DFT results

crystal, space group, case, theory, result, observed
trigonal Co2PdSi6, P-3m1, -, r²SCAN, "near-Fermi-level density of states (DOS, window half-width ≈ 0.2 eV) 0.234 states/eV per atom", -
Sc5AlN6, R32, -, r²SCAN, calculated band gap Eg 1.04 eV, -
S8SnV3, -, free-standing 2D crystal, optB86b-vdW, magnetic moment 0.23 Bohr magnetons per atom, -
monoclinic S (elemental sulfur), C2/m, -, PBE+D3(BJ), mean atomic volume 17.1 Å³/atom, S (Fddd): volume 25.78 Å³/atom (diffraction)